Simulation summary

ordered Pd₂Ge₀.₅Si₀.₅ (Pmmn); MACE-MPA-0 (machine-learned potential) (remark: without LO-TO splitting); highest zone-center phonon frequency 334 cm⁻¹
chromium platinum sulfide (CrPtS₄) (P2/m), +3% (100) biaxial strain; rVV10; net magnetic moment 0.4 μB per atom
delta-NbN; LAK; volume 11 Å³ per atom [measured: volume 10.52 Å³/atom (diffraction)]
sodium lithium tin oxide (NaLiSn₄O₆) (P3̄m1); DFT-LDA; density of states within about 0.4 eV of the Fermi level 0.263 states/eV per atom
vanadium oxide (V₂O₅) (I4/mmm); DFT (PBE); formation energy -2.1 eV per atom [measured: V2O5 (orthorhombic, Pmmn): formation enthalpy -1551 kJ/mol (298 K)]
Ge₆SSe₂Te₃ (C2), -1% (001) biaxial strain; DFT (PBE); energy relative to the unstrained cell 1.155 meV/atom; mean in-plane stress, positive in tension -0.626 GPa
niobium oxide (Nb₂O₅) (I4/mmm); DFT-LDA; formation energy -2.8 eV per atom [measured: Nb2O5 (phase not stated): formation enthalpy -1940 kJ/mol]
Mg2SnGeN4 (Pc), -1% uniaxial strain along [001]; HSE06@PBE; calculated smallest direct gap 3.010 eV
tungsten selenide (WSe₃) (P6/mmm); r2SCAN meta-GGA; density of states within about 0.4 eV of the Fermi level 0.679 states/eV per atom
H3AlO3 (P212121), +2% biaxial strain in the (001) plane, other dimensions held; DFT-LDA; mean electron effective mass 0.43 electron masses
ZnSiO3 (R32), +3.6% uniaxial strain along [0001], other dimensions held; SevenNet-0 (machine-learned potential); energy relative to the unstrained cell 13.16 meV/atom; uniaxial stress, positive in tension 12.76 GPa
V₂Mo₂SSe₇ (P3m1); rev-vdW-DF2; density of states within about 0.4 eV of the Fermi level 0.317 states/eV per atom; spin polarisation near the Fermi level -17.44 %; largest spin moment on one atom 0.837 μB